Computed values

compound, symmetry, functional, result, experiment
monoclinic ScInAlBP4, "Cm, #8", PET-OMat-S (machine-learned potential), GH 40.05 GPa; E_Hill 100.9 GPa; highest Γ-point phonon frequency of the simulation cell 625.8 cm^-1; ν (Hill average) 0.260; isotropic aggregate VP 5.896 km s⁻¹; transverse sound velocity vt of the polycrystalline aggregate 3.358 km s⁻¹, -
orthorhombic Ti6CN5, "Cmmm, #65", SevenNet-0 (machine-learned potential), GH 154.5 GPa; E_Hill 390.8 GPa, -
monoclinic SnGe3Si2N8, "Pm, #6", SevenNet-0+D3(BJ) (machine-learned potential), GH 64.58 GPa; E_Hill 169.0 GPa, -
cubic cadmium oxide, "Fm-3m, #225", rSCAN, GH 53.79 GPa; E_Hill 144.1 GPa; elastic stiffness constant C11 224.6 GPa; elastic stiffness constant C12 112.6 GPa; elastic stiffness constant C44 52.35 GPa; ν (Hill average) 0.340, -
Y2Sc3AlN6, C2/m, PET-OMat-S (machine-learned potential), GH 118.8 GPa; E_Hill 292.7 GPa, -
monoclinic magnesium metasilicate, "C2/m, #12", SevenNet-l3i5 (machine-learned potential), GH 79.31 GPa; E_Hill 194.5 GPa; ν (Hill average) 0.227; isotropic aggregate VP 8.339 km s⁻¹; transverse sound velocity vt of the polycrystalline aggregate 4.959 km s⁻¹; ΘD (elastic) 750.4 K, "MgSiO3 (Pnma): shear modulus = 172.9 GPa (polycrystal, Brillouin scattering); MgSiO3 (bridgmanite, Pnma): longitudinal speed of sound = 10.94 km/s; MgSiO3 (enstatite, Pbca): Poisson's ratio = 0.22, Debye temperature = 731 K (298 K, from elastic constants, from room-temperature elastic moduli); MgSiO3 (perovskite, Pnma): transverse speed of sound = 6.53 km/s (298 K); MgSiO3 (phase not stated): Young's modulus = 90 GPa (ceramic)"
hexagonal TaMoC2, "P-6m2, #187", MACE-MPA-0 (machine-learned potential), GH 113.0 GPa; E_Hill 306.9 GPa; elastic stiffness constant C11 539.5 GPa; elastic stiffness constant C12 235.6 GPa; elastic stiffness constant C13 260.6 GPa; elastic stiffness constant C33 686.9 GPa, -
chalcopyrite zinc germanium phosphide, -, DFT (LDA), GH 54.44 GPa; E_Hill 136.0 GPa; elastic stiffness constant C11 140.2 GPa; elastic stiffness constant C12 64.72 GPa; elastic stiffness constant C13 65.50 GPa; elastic stiffness constant C33 140.1 GPa, -
monoclinic PdNiGe2, "P2_1/m, #11", PET-OMat-S (machine-learned potential), GH 44.71 GPa; E_Hill 119.7 GPa, -
Al3GaSbAs3, R3m, GFN1-xTB (tight binding), "GH 24.76 GPa; E_Hill 64.65 GPa; highest Γ-point phonon frequency of the simulation cell 344.4 cm^-1; mixing energy relative to Al4SbAs3 and Ga4SbAs3 in the P-43m structure -22.07 meV per atom; ν (Hill average) 0.306; hardness (Vickers, empirical estimate) 3.738 GPa", -
rhombohedral LaYLuScO6, "R3, #146", SevenNet-l3i5 (machine-learned potential), GH 56.07 GPa; E_Hill 144.4 GPa; elastic stiffness constant C11 230.2 GPa; elastic stiffness constant C12 91.84 GPa; elastic stiffness constant C13 56.53 GPa; elastic stiffness constant C33 171.9 GPa, -
hexagonal tungsten trioxide, "P6/mmm, #191", DFT-r2SCAN, GH 122.9 GPa; E_Hill 304.4 GPa; elastic stiffness constant C11 406.1 GPa; elastic stiffness constant C12 96.14 GPa; elastic stiffness constant C13 35.64 GPa; elastic stiffness constant C33 613.7 GPa, -
rhombohedral In3Al2PAs4, "R3m, #160", SevenNet-0 (machine-learned potential), GH 19.26 GPa; E_Hill 51.32 GPa; elastic stiffness constant C11 86.41 GPa; elastic stiffness constant C12 41.55 GPa; elastic stiffness constant C13 31.59 GPa; elastic stiffness constant C33 78.17 GPa, -
hexagonal Si3As3N, "P6_3/m, #176", DFT-PBEsol, GH 32.24 GPa; E_Hill 84.12 GPa; elastic stiffness constant C11 110.2 GPa; elastic stiffness constant C12 48.34 GPa; elastic stiffness constant C13 53.49 GPa, -
monoclinic Al8PAs7, "Cm, #8", GFN1-xTB (tight binding), "GH 28.74 GPa; E_Hill 75.56 GPa; highest Γ-point phonon frequency of the simulation cell 411.4 cm^-1; ν (Hill average) 0.315; hardness (Vickers, empirical estimate) 4.339 GPa; isotropic aggregate VP 5.358 km s⁻¹", -
orthorhombic CoNiGeSi, "Pmc2_1, #26", PET-OMat-S (machine-learned potential), GH 69.49 GPa; E_Hill 182.3 GPa; ν (Hill average) 0.311; isotropic aggregate VP 5.962 km s⁻¹; transverse sound velocity vt of the polycrystalline aggregate 3.119 km s⁻¹; ΘD (elastic) 445.4 K, -